DFT results

Q: What does HSE06 hybrid DFT give for a Ge<sub>Sb</sub> center in rubidium pentafluoroantimonate (Rb<sub>2</sub>SbF<sub>5</sub>) (Cmcm) (1 in 4)?
A: The substitution energy is 0.79 eV.

Task: estimate the vdW-DF2 result for an As<sub>S</sub> center (site 5 of 5) in Sn<sub>4</sub>S<sub>5</sub>SeTe<sub>2</sub> (Pm) (1 in 10).
Answer: density of states within about 0.4 eV of the Fermi level 0.246 states/eV per atom

Q: What does GGA-PBEsol give for Ti<sub>2</sub>TaSi<sub>5</sub>Ge (P1)?
A: The volume is 14.2 Å³/atom.

Task: estimate the GGA-PBEsol result for the Re-Ni compound ReNi<sub>4</sub> (I4/m).
Answer: density of states within about 0.4 eV of the Fermi level 0.872 states/eV per atom

Task: estimate the HSE06 hybrid DFT result for vanadium titanium oxide (V<sub>2</sub>Ti<sub>2</sub>O<sub>7</sub>) (P-1) (remark: doubtful: the cells may be in different spin or electronic states, so their differences needn't come from the stated change).
Answer: largest spin moment on one atom 1.571 μB

Q: What does PET-OMat-S (machine-learned potential) give for a V<sub>Sn</sub><sup>0</sup> center in Zr-Ru-Sn compound ZrRu<sub>2</sub>Sn (P4/mmm) (32-atom cell, from the pure elements)?
A: The formation energy is 3.31 eV.

Task: estimate the GGA-PBEsol result for a Ni<sub>Zn</sub> center (8-fold site) in Ca-Zn-Ga-Sn compound Ca<sub>2</sub>Zn<sub>3</sub>Ga<sub>4</sub>Sn (C222) (1 in 9).
Answer: density of states within about 0.4 eV of the Fermi level 0.282 states/eV per atom

Q: What does MACE-MPA-0 (machine-learned potential) give for lead tin selenide (PbSn<sub>5</sub>Se<sub>6</sub>) (C2/m)?
A: The formation energy is -0.46 eV/atom.

Task: estimate the r2SCAN meta-GGA result for a neutral In-on-Ag antisite in SrAg4In8 (C2/m) (26-atom cell).
Answer: mean outward shift of the defect site's first shell of neighbours 0.084 Å and largest shift of a host atom 0.125 Å

Task: estimate the r2SCAN+rVV10 result for Cd substituting for Zn in Hg3ZnS4 (P-43m) (1 in 4) (remark: doubtful: it includes the strain energy of another functional's geometry).
Answer: substitution energy 0.36 eV

Task: estimate the HISS result for a neutral Sm vacancy in SmBi2O4Br (P4/mmm) (32-atom cell).
Answer: net spin moment of the cell 12.07 μB and largest spin moment on one atom 4.844 μB

Q: What does GGA-PBEsol give for beta-nickel diphosphate (remark: not the ground state)?
A: The volume is 10.3 Å³/atom.
As measured, Ni2P2O7 (P21/c) has a volume of 10.71 Å³/atom (diffraction).

Task: estimate the DFT-LDA result for the Au-In-Sn compound AuInSn (F-43m).
Answer: formation energy -0.16 eV/atom

Q: What does WC give for the Ti-W compound TiW (I4/mmm)?
A: The density of states within about 0.4 eV of the Fermi level is 1.348 states/eV per atom.

Task: estimate the GGA-PBEsol result for GaAlNAs (1 0 0) (Pmn2<sub>1</sub>) (5.2 Å film).
Answer: ionization potential 5.10 eV

Q: What does r2SCAN meta-GGA give for a Bi<sub>Ni</sub> center in rhombohedral LaNiO<sub>3</sub> (1 in 8)?
A: The lattice constant a is 5.525 Å, the lattice constant c is 13.29 Å, the mean distance from the doped site to its 6 nearest neighbours is 2.133 Å and the change in volume per atom is 5.273 %.

Q: What does HSEsol give for the (010) surface of Pb2SnS3 (Pmmn) (12.4 Å film)?
A: The calculated band gap is 1.11 eV.

Q: What does GGA-PBEsol give for the (0 1 0) facet of Ni-Sn compound NiSn<sub>2</sub> (Pnma) (4.0 Å film)?
A: The calculated band gap is 0.00 eV.

Task: estimate the GGA-PBEsol result for Pt2Te (C2/m).
Answer: density of states within about 0.4 eV of the Fermi level 0.467 states/eV per atom

Task: estimate the GGA-PBEsol result for the (10-10) facet of magnesium palladium antimonide (Mg<sub>2</sub>Pd<sub>3</sub>Sb) (P-3m1) (11.7 Å film).
Answer: surface energy 1.19 J/m2

Task: estimate the r2SCAN+rVV10 result for AlB2-type chromium diboride (11-20) (7.4 Å film).
Answer: magnetic moment 0.39 μB/atom

Task: estimate the HSE06 hybrid DFT result for a V<sub>Na</sub><sup>0</sup> center (14-fold site) in Na<sub>5</sub>Co<sub>2</sub>S<sub>4</sub>Br (I4mm) (36-atom cell) (remark: doubtful).
Answer: calculated widest gap near the Fermi level 1.637 eV

Task: estimate the HSE06 hybrid DFT result for lithium thallium zinc selenide (LiTlZnSe<sub>2</sub>) (P3m1).
Answer: calculated widest gap near the Fermi level 1.445 eV and calculated gap between filled and empty levels 1.445 eV

Q: What does r2SCAN meta-GGA give for In<sub>2</sub>BiSe<sub>2</sub>S<sub>2</sub> (Imma)?
A: The formation energy is -0.52 eV/atom.

Q: What does HSE06 hybrid DFT give for ScAgH4Cr2O10 (P-1)?
A: The calculated widest gap near the Fermi level is 3.382 eV and the calculated gap between filled and empty levels is 3.382 eV.

Task: estimate the r2SCAN meta-GGA result for a neutral As vacancy (next to 1 B) in Ga2B4As3Sb3 (P3m1) (36-atom cell) (remark: doubtful).
Answer: net spin moment of the cell 1 μB

Q: What does GGA-PBEsol give for the Ni-Ru compound NiRu<sub>4</sub> (I4/mmm)?
A: The density of states within about 0.4 eV of the Fermi level is 1.165 states/eV per atom.

Task: estimate the HSE06 hybrid DFT result for the (10-10) facet of tantalum niobium phosphide (Ta<sub>2</sub>NbP<sub>3</sub>) (R32) (6.6 Å film).
Answer: work function 4.28 eV

Q: What does GGA-PBEsol give for the Rh-Ni compound RhNi<sub>3</sub> (Pmmn)?
A: The density of states within about 0.2 eV of the Fermi level is 1.417 states/eV per atom, the spin polarisation near the Fermi level is -61.75 %, the shear modulus (Hill average) is 84.97 GPa, the Young's modulus (Hill average) is 227.8 GPa, the largest spin moment on one atom is 0.804 μB and the Poisson's ratio (Hill average) is 0.340.

Task: estimate the HSE06 hybrid DFT result for Ba3SrCu2As2O2 (Pm).
Answer: elastic Debye temperature 266.1 K

Q: What does GGA-PBEsol give for a neutral Hf interstitial in La2HfRh4Ge3 (P-4m2) (30-atom cell, from the pure elements)?
A: The formation energy is 2.94 eV.

Task: estimate the r2SCAN meta-GGA result for the (001) surface of Fe5Ni6Ge (Immm) (5.2 Å film) (remark: doubtful).
Answer: spin polarisation near the Fermi level -57.72 %